orthorhombic SnGeO4 (Pmn2_1, no. 31) / WC (remark: doubtful: it includes the strain energy of another functional's geometry) / formation energy per atom: -1.70 eV per atom
YSc2Al2N5 (R-3m) / PET-OMat-S (machine-learned potential) / C44: 115.0 GPa
NbPtSe2Te2 (P2/m) / MACE-MPA-0 (machine-learned potential) (remark: doubtful: it includes the strain energy of another functional's geometry) / formation energy per atom: -0.40 eV per atom
GaYBN3 (P3m1) / r2SCAN / CBM effective mass: 0.24 m0
tetragonal BaSrHf2O6 (I-42m, no. 121), biaxial ε∥ = +2%, (110) plane / PBE / lattice strain Δd/d0 of the (110) planes: -1.015 %
cubic GaN / PBE / atomic volume: 11.8 Å³ per atom [measured: GaN (P63mc): volume 11.52 Å³/atom (diffraction)]
monoclinic LiFeS2O8 (C2/m, no. 12), at 4 GPa / MACE-MPA-0 (machine-learned potential) / atomic volume: 10.9 Å³ per atom
trigonal WHfS4 (P-3m1, no. 164) / PBE+D3(BJ) / formation energy per atom: -1.14 eV per atom
RbLiVO3 (Cmcm) / PBE+U / formation energy per atom: -2.37 eV per atom
tetragonal Mn3Fe2Ni5 (P4/mmm, no. 123), +1.5% biaxial strain parallel to (001), zero out-of-plane strain / PBE / net magnetic moment μ: 2.01 μB per atom
Bi2Sb2Te3Se3, sheet, in-plane εxx = εyy = +1.6% / PBE / CBM depth below vacuum: 5.03 eV
NiZnInSb (P3m1), +1.5% biaxial strain in the (0001) plane / r2SCAN / average DOS within approximately ±0.2 eV of the Fermi level: 0.373 states/eV per atom / mean Fermi velocity ⟨vF⟩: 7.877 10⁵ m/s
MgMn7Cr4O16 (C2) / PBE+U / atomic volume: 11.4 Å³ per atom
hexagonal V5CoAs3 (P6_3/mcm, no. 193) / PBE / formation energy per atom: -0.30 eV per atom
tetragonal WO3 (P4/ncc, no. 130), biaxial ε∥ = +3.6%, (001) plane / GLLB-SC / calculated energy gap: 2.06 eV [measured: unstrained WO3 (phase not stated): band gap 2.8 eV (indirect, approximate)]
ZnSiN2 (P3m1) / GLLB-SC / CBM effective mass: 0.27 m0